Computed values

Calculations on ordered Ga₀.₂₅Al₀.₇₅As₀.₅Sb₀.₅ [P3m1] with LAK (remark: doubtful: it includes the strain energy of another functional's geometry) yield an E_f of -0.33 eV/atom.
Calculations on Pb₇S₂Se₂Te₃ [R-3m] with r2SCAN yield an E_f of -0.60 eV/atom.
Calculations on Ti₃Ir₂ZnGa₂Al [Amm2] with optB88-vdW yield an E_f of -0.62 eV/atom.
Calculations on AuSnIn₂ [Pm] with SevenNet-0 (machine-learned potential) yield an E_f of -0.14 eV/atom.
Calculations on Zr₂Co [I4/mcm] with RPA@r2SCAN yield an E_f of -0.21 eV/atom. In experiments on Zr2Co (I4/mcm), the formation enthalpy is -79.3 kJ/mol (by direct synthesis calorimetry).
With r2SCAN, we obtain for BaCF [C2/m] an E_f of -2.17 eV/atom.
With PBEsol+D3(BJ), we obtain for ordered Ba₀.₅Ca₀.₅MgAu₂Sn [C222] (remark: doubtful: it includes the strain energy of another functional's geometry) an E_f of -0.60 eV/atom.
With SCAN, we obtain for ordered Mg₀.₅Zn₀.₅ThN₂ [Pmm2] (remark: doubtful: it includes the strain energy of another functional's geometry) an E_f of -1.26 eV/atom.
Calculations on CoPt₂NiAl₄ [Cmmm] with PET-OMat-S (machine-learned potential) yield an E_f of -0.78 eV/atom.
With PBEsol, we obtain for Ba₃Zn₂O₅ [Immm] an E_f of -2.07 eV/atom.
Calculations on Pd₃S [Cmcm] with BEEF-vdW yield an E_f of -0.22 eV/atom.
Calculations on HfRu3B [Pm-3m] with MACE-MPA-0 (machine-learned potential) yield an E_f of -0.50 eV/atom.
With LDA, we obtain for ordered Sn₀.₅Ge₀.₂₅Si₀.₂₅ [R3m] an E_f of 0.12 eV/atom.
With MACE-MPA-0 (machine-learned potential), we obtain for Zr3C2N [P-3m1] an E_f of -1.21 eV/atom.
With HSE06, we obtain for SrBeAsH [P3m1] an E_f of -0.82 eV/atom.
With PET-MAD-S 1.6 (machine-learned potential), we obtain for Sr₂AuP [Fm-3m] an E_f of -1.03 eV/atom.
Calculations on Pd₂AgGa [P4/mmm] with LDA yield an E_f of -0.47 eV/atom.
With PBEsol, we obtain for YHfPtPd [F-43m] an E_f of -0.85 eV/atom.
With HSE06, we obtain for Rb3NaAuICl2 [Pm] an E_f of -1.42 eV/atom.
Calculations on Cs₂SnSe₃ [Cmcm] with PBEsol yield an E_f of -0.88 eV/atom.
With WC, we obtain for Nb₄InZnC₂ [P-6m2] (remark: doubtful: it includes the strain energy of another functional's geometry) an E_f of -0.47 eV/atom.
Calculations on BaIn₂O₄ [Fd-3m] with LDA (remark: doubtful: it includes the strain energy of another functional's geometry) yield an E_f of -2.22 eV/atom.
Calculations on Nb₄InB₂P [P-6m2] with HSE06 yield an E_f of -0.77 eV/atom.
Calculations on PbMn2I6 [C2/m] with rVV10 yield an E_f of -0.79 eV/atom.